| crystal | space group | system | theory | remark | result | expt. |
|---|---|---|---|---|---|---|
| Au2 O3 | Fdd2 | N$_\text{O}$ (2-fold site), 1 out of 18 | SevenNet-0 (machine-learned potential) | - | substitution energy E$_{sub}$ 3.27 eV | - |
| B4 Sc1 Y1 | Pmmm | - | MACE-MPA-0 (machine-learned potential) | - | mean atomic volume 10.9 Å³/atom | - |
| AlGa2N3 | Cmc21 | - | PBE | - | ε$_∞$ (isotropic average) 5.391; orientationally averaged refractive index in the long-wavelength limit 2.322 | - |
| ordered Sn$_{0.2}$Ge$_{0.8}$ | Cm | neutral Va$_\text{Sn}$, 30-atom simulation cell, Ge-rich chemical potentials | r2SCAN | doubtful: it includes the strain energy of another functional's geometry | E$_{form}$ 2.93 eV | - |
| Cd1 Ga4 O8 Zn1 | F-43m | - | GFN1-xTB (tight binding) | - | Hill-averaged shear modulus G$_H$ 30.27 GPa; isotropic Young's modulus in the Voigt–Reuss–Hill (VRH) scheme 81.35 GPa; ω$_{max}$(Γ) of the simulation cell 530.4 1/cm; enthalpy of mixing ΔH$_{mix}$ from the Fd-3m end members CdGa$_2$O$_4$ and ZnGa$_2$O$_4$ -22.86 meV/atom; ν$_H$ 0.344; polycrystalline longitudinal sound velocity 4.668 km s⁻¹ | - |
| Ag4PdCuSn2 | Pm | Zn substituting for Pd, 1 in 4 | PBEsol | doubtful | substitution energy E$_{sub}$ 0.77 eV | - |
| vacancy-ordered double perovskite Cs$_2$MoCl$_6$ | - | - | PBEsol | - | highest spin magnetic moment among all atomic sites 1.589 μ_B | - |
| Sn2GeSiO8 | Cmm2 | neutral Sn vacancy (site 1 of 2), 24-atom cell, from the pure elements | r2SCAN | doubtful: it includes the strain energy of another functional's geometry | E$_{form}$ 11.42 eV | - |
| AuCu3-type YSn$_3$ | - | - | PBEsol | - | E$_f$ -0.52 eV atom⁻¹ | formation enthalpy -209.2 kJ/mol (calorimetry) |
| BN | P-6m2 | C substituting for N (site 2 of 2), 4.17% C | rev-vdW-DF2 | - | lattice parameter a 2.519 Å; c lattice constant 6.463 Å; average bond length at the dopant site (3 nearest neighbors) 1.511 Å; relative change in volume per atom 0.480 % | - |
| ordered Zr$_{0.5}$Ti$_{0.5}$O$_2$ (110) | C2/m | film thickness 7.3 Å | PW91 | doubtful: it includes the strain energy of another functional's geometry | surface energy σ 0.57 J/m2 | - |
| monoclinic FePO$_4$ | - | Co$_\text{Fe}$, 1 out of 4 | PBE | - | calculated energy of the lowest unoccupied state relative to the highest occupied state 0.329 eV | - |
| CoPdNi | I4mm | - | PBEsol | - | bulk modulus 218 GPa | - |
| ordered Hf$_{0.75}$Ti$_{0.25}$O$_2$ | P-43m | neutral Va$_\text{Hf}$, 24-atom simulation cell | HSE06 | doubtful: the moment doesn't fit the electron count, so bands are partly filled on this k-mesh | calculated largest energy gap near the Fermi level 3.146 eV; calculated energy of the lowest unoccupied state relative to the highest occupied state 0.000 eV; net magnetic moment of the simulation cell (spin only) 0.993 μ_B; highest spin magnetic moment among all atomic sites 0.427 μ_B | - |
| N1 Sc1 | - | (001) thin film, thickness ≈ 14 Å, Ti substituted for the outermost Sc | WC | - | net magnetization 0.00 μ_B/atom | - |
| C3 Ge1 Si6 | Cm | Al$_\text{C}$ (site 1 of 3), 1 out of 9 | r2SCAN+SOC | doubtful: it includes the strain energy of another functional's geometry | substitution energy E$_{sub}$ 0.93 eV | - |
| CoPtSi2 | Pmn21 | (100) surface, 5.1 Å film | PW91 | - | average DOS within approximately ±0.2 eV of the Fermi level 0.507 states/eV per atom | - |
| La3 Nb1 O7 | Cmcm | - | r2SCAN | - | calculated band gap E$_g$ 3.28 eV | La3 Nb1 O7 (phase not stated): band gap 3.9 eV (powder) |
| gamma-LiAlO$_2$ (001) | - | film thickness 6.3 Å | PBEsol | - | electron affinity 2.52 eV | - |
| Al1 Hg1 In1 Te4 | C2 | - | HSE06 | doubtful: it includes the strain energy of another functional's geometry | enthalpy of mixing ΔH$_{mix}$ from the I-4 end members HgAl$_2$Te$_4$ and HgIn$_2$Te$_4$ 0.777 meV/atom | - |
| HgTe | F-43m | (110) surface, 6.9 Å film | HSEsol | - | calculated band gap E$_g$ 1.38 eV | bulk HgTe (zincblende, F-43m): band gap 0.0 eV (298 K, zero-gap, direct) |
| Cd2ZnSSe2 | I-4m2 | (100) surface, 4.2 Å film | PBE | - | electron affinity 3.77 eV | - |
| ordered Mg$_{0.5}$Zn$_{0.5}$O | C2 | neutral Va$_\text{Mg}$ (site 2 of 3), 36-atom simulation cell | PBEsol | - | calculated largest energy gap near the Fermi level 1.591 eV; calculated energy of the lowest unoccupied state relative to the highest occupied state 0.000 eV | Mg0.5Zn0.5O (alloy, P63mc): band gap 4.5 eV (film) |
| zinc-blende SiC | - | N$_\text{C}$, 1 out of 16 | PW91 | doubtful: it includes the strain energy of another functional's geometry | substitution energy E$_{sub}$ -0.34 eV | - |